crystal	space group	system	method	remark	result	observed
Ru-Au-Sn compound RuAuSn4	P4/mmm	-	r2SCAN+SOC	-	formation energy per atom -0.10 eV atom⁻¹	-
Pt3Te4Se2	R3	-	rVV10	-	formation energy per atom -0.34 eV atom⁻¹	-
Rh-Pt-Zn compound RhPt2Zn	Cmmm	-	rev-vdW-DF2	-	polycrystalline transverse sound velocity 2.478 km/s; Debye characteristic temperature from elastic data 337.5 K	-
W-Cu compound W3Cu	Immm	-	EAM (force field)	doubtful: it relaxed to a cell whose proportions differ from the given one's by over 8%	average volume per atom 15.4 Å^3/atom	-
3R-molybdenum diselenide	R3m	+1.5% axial strain along [11-20] at fixed cross-section	r2SCAN+rVV10	-	calculated electronic band gap 0.95 eV	MoSe2 (R3m): optical gap 1.54 eV (nanostructure, 1 layer, photoluminescence)
Zr-In-Zn compound ZrInZn2	P4/mmm	-	LAK	-	N(E) within ~0.2 eV of E_F 0.335 states/eV per atom	-
silver scandium manganese chloride AgScMnCl6	P312	with the lattice vectors of KScMnCl6	HSE06	without LO-TO splitting	ω_max(Γ) 290 cm^-1	-
barium palladium platinum hydride Ba2PdPtH8	C2/m	-	HSE12+SOC	-	calculated direct band gap 3.514 eV; directionally averaged hole effective mass (harmonic mean) 0.650 m_e	-
La2GaSi2	Immm	-	PET-MAD-S 1.6 (machine-learned potential)	without LO-TO splitting	ω_max(Γ) 288 cm^-1	-
BiSr2SbO6	R-3	-	RPA@r2SCAN	-	formation energy per atom -2.25 eV atom⁻¹	-
La2AuCu	P4/mmm	-	GAM	-	formation energy per atom -0.30 eV atom⁻¹	-
orthorhombic ZnSiN2	Pna21	-0.5% biaxial strain in the (001) plane	PBEsol	-	calculated electronic band gap 3.47 eV	-